Computed values

hybrid DFT (HSE06) run on (10-10) Al3Ga2PdMg3 surface [P-62m, hexagonal], 17.8 Å film finished: computed band gap = 0.00 eV
hybrid DFT (HSE06) run on SnPb2STe2 [P3m1, trigonal] finished: mean electron mass = 0.15 m_e
DFT-LDA run on AlGa2B2As5 [Cm, monoclinic] finished: computed widest gap near the Fermi level = 0.505 eV, computed gap between filled and empty levels = 0.505 eV
rMS-RPBEl run on Ir3Ru3W2 [P-6m2, hexagonal], Ta substitutional on W (site 1 of 2), 1 in 6 (remark: doubtful: it includes the strain energy of another functional's geometry) finished: substitution energy = -0.70 eV
rev-vdW-DF2 run on La3Al4Ge2 [C2/m] finished: density of states within about 0.2 eV of the Fermi level = 0.351 states/eV per atom
HSEsol run on ordered Ta0.2Nb0.8 [I4/m, tetragonal], Ti substitutional on Ta, 1 in 5 finished: density of states within about 0.4 eV of the Fermi level = 1.137 states/eV per atom
r²SCAN+SOC run on (110) CuWTa2 surface [P4/mmm, tetragonal], 4.6 Å film finished: density of states within about 0.2 eV of the Fermi level = 0.870 states/eV per atom
hybrid DFT (HSE06) run on GeCu2O4 [Fddd, orthorhombic], Pd substitutional on Cu, 1 in 8 (remark: doubtful: it includes the strain energy of another functional's geometry) finished: substitution energy = 0.78 eV
DFT (r2SCAN) run on SrRuGe3 [I4mm], (100) surface, 13.3 Å film finished: mean distance to the nearest neighbour = 2.584 Å, distance between the film's outermost nuclei = 11.27 Å, shortest distance between two atoms = 2.373 Å
DFT (r2SCAN) run on ordered Rb1.5K0.5AgP [Pm, monoclinic], Hg substitutional on Ag, 1 in 8 (remark: doubtful: two programs disagree under PBEsol) finished: mean distance from the doped site to its 2 nearest neighbours = 2.477 Å
DFT-LDA run on (110) Pt3Fe2Mo surface [P4/mmm, tetragonal], 3.8 Å film (remark: doubtful: it includes the strain energy of another functional's geometry) finished: surface energy = 2.98 J/m2
DFT (r2SCAN) run on cesium auride oxide [P63/mmc, hexagonal] finished: lattice constant a = 7.864 Å, lattice constant c = 7.095 Å, density = 5.346 g/cm³, mean distance to the nearest neighbour = 3.035 Å, mean distance from Au to its 12 nearest neighbours = 4.097 Å; vs measured: a = 7.83, c = 7.06 Å (diffraction)
DFT (r2SCAN) run on Ga5Co2Sr [Immm, orthorhombic] finished: density of states within about 0.4 eV of the Fermi level = 0.578 states/eV per atom
SCAN run on Ga3Ru2Mg3 [P-62m, hexagonal], neutral vacant Ru site, 24-atom cell finished: density of states within about 0.4 eV of the Fermi level = 0.427 states/eV per atom
PET-OMat-S (machine-learned potential) run on (001) silver nickelate surface [C2/c, monoclinic], 9.9 Å film finished: surface energy = 0.55 J/m2
SG4 run on Pt5TiP [P4/mmm, tetragonal], Te substitutional on P, 1 in 4 finished: density of states within about 0.4 eV of the Fermi level = 0.682 states/eV per atom